Calculated properties

Q: What does rev-vdW-DF2 give for wurtzite mercury(II) sulfide in P63mc (remark: without LO-TO splitting)?
A: The top optical phonon is 273 cm⁻¹.
Experimentally, HgS (P3121) has a highest zone-centre phonon of 342 cm⁻¹ (Raman and infrared spectroscopy).

Q: What does HSE06 hybrid DFT give for monoclinic Na2HfBr2I4 in C2/m (remark: without LO-TO splitting)?
A: The top optical phonon is 192 cm⁻¹.